DFT results

| formula | space group | case | functional | remark | result | expt. |
|---|---|---|---|---|---|---|
| Zr5FeZn4 | P4/mmm | (110) surface, 9.2 Å film | DFT (r2SCAN) | - | surface energy 1.78 J m⁻² | - |
| rhombohedral Zr3Si3N8 | R3 | Ge_{N} (next to 3 Zr), site fraction 1/16 | DFT (LDA) | - | net spin magnetisation per cell 0.964 μB; maximum atom-resolved spin moment 0.112 μB | - |
| monoclinic MnNiV2O7 | C2 | - | PBEsol+U | not the ground state | net magnetization 0.64 μB/atom | - |
| hexagonal ZnIn2S4 | P-3m1 | Pb substituting for In (6-fold site), 1 in 12 | r²SCAN+D3(BJ) | doubtful | computed occupied-unoccupied gap 0.102 eV | - |
| hexagonal Co | P6/mmm | (0001) surface plane, 11.2-Å-thick slab | DFT (LDA) | - | workfunction 5.21 eV | Co (hcp, P63/mmc): work function 5.1 eV ((0001) face, 300 K, photoemission) |
| triclinic Cd4MgZnS6 | P1 | - | DFT (r2SCAN) | - | computed band gap 2.02 eV | - |
| orthorhombic La2Rh4GaSn3 | C222 | Pb_{Sn} (4-fold site), site fraction 1/9 | DFT (r2SCAN) | - | substitution energy 0.83 eV | - |
| rhombohedral InAl5As6 | R3 | V_{As}[0] (site 3 of 4), 24-atom supercell | DFT-PBEsol | - | computed occupied-unoccupied gap 0.000 eV | - |